{"formula": "Ge5Sn", "sg": "I-4m2", "case": "(100) surface, 8.2 Å film, hydrogen-capped", "xc": "PBEsol", "theoretical band gap [eV]": 0.60}
{"formula": "antifluorite lithium sulphide", "xc": "r2SCAN", "theoretical band gap [eV]": 3.87}
{"formula": "SnCSi10", "sg": "C222", "xc": "LDA", "remark": "doubtful: the gap is so narrow that the bands may be crossed or inverted", "theoretical band gap [eV]": 0.07}
{"formula": "GaBSbP", "sg": "I2₁2₁2₁", "xc": "PBE", "remark": "doubtful: the gap is so narrow that the bands may be crossed or inverted", "theoretical band gap [eV]": 0.11}
{"formula": "Bi₂Te₂Se", "sg": "R3̄m", "case": "nanosheet, 3 layers", "xc": "HSE06@PBE", "theoretical band gap [eV]": 0.61, "experiment": "bulk Bi2Te2Se (kawazulite, rhombohedral tetradymite-type, R-3m): band gap 0.3 eV (single crystal, 295 K, infrared reflectance with Kramers-Kronig analysis)"}
{"formula": "ordered Sc₀.₂₅In₀.₅Al₀.₂₅N", "sg": "Pmm2", "xc": "r2SCAN", "theoretical band gap [eV]": 1.51}
{"formula": "Ag₂S (silver sulphide)", "sg": "P4₃2₁2", "case": "(100) surface, 4.5 Å film", "xc": "PBEsol", "theoretical band gap [eV]": 0.49, "experiment": "bulk Ag2S (α): band gap 1.0 eV (approximate)"}
{"formula": "B3 aluminum antimonide", "xc": "LDA", "theoretical band gap [eV]": 1.16, "experiment": "band gap 1.6 eV (zincblende, 0 K)"}
{"formula": "ordered In₀.₅Al₀.₅P₀.₂₅As₀.₇₅", "sg": "Cm", "case": "(010) surface, 6.2 Å film", "xc": "PBE0@PBE", "theoretical band gap [eV]": 1.62}
{"formula": "TaSi₂ (tantalum disilicide)", "case": "(001)-oriented slab, about 9 Å thick, with Nb for the outermost Ta", "xc": "PBE", "theoretical band gap [eV]": 0.00}
{"formula": "H₂Cd₂O₂BrCl", "sg": "P3m1", "xc": "HSE06", "theoretical band gap [eV]": 2.98}
{"formula": "ordered Sc₀.₅Al₀.₅N", "sg": "I4₁/amd", "case": "(001) surface, 8.4 Å film", "xc": "rev-vdW-DF2", "theoretical band gap [eV]": 1.35}
{"formula": "CoFe", "sg": "Cmme", "case": "(010) surface, 6.0 Å film", "xc": "revPBE", "theoretical band gap [eV]": 0.00, "experiment": "bulk CoFe (phase not stated): band gap 0 eV (metallic, no gap)"}
{"formula": "MgSc₂GeO₆", "sg": "P2₁/c", "xc": "LDA", "theoretical band gap [eV]": 4.29}
{"formula": "KCO₂", "sg": "Pbam", "case": "(010) surface, 5.5 Å film", "xc": "PBE", "theoretical band gap [eV]": 0.00}
{"formula": "ordered Ga₀.₅Al₀.₅Sb₀.₅As₀.₅", "sg": "I2₁2₁2₁", "xc": "HSE06@PBE", "theoretical band gap [eV]": 1.34}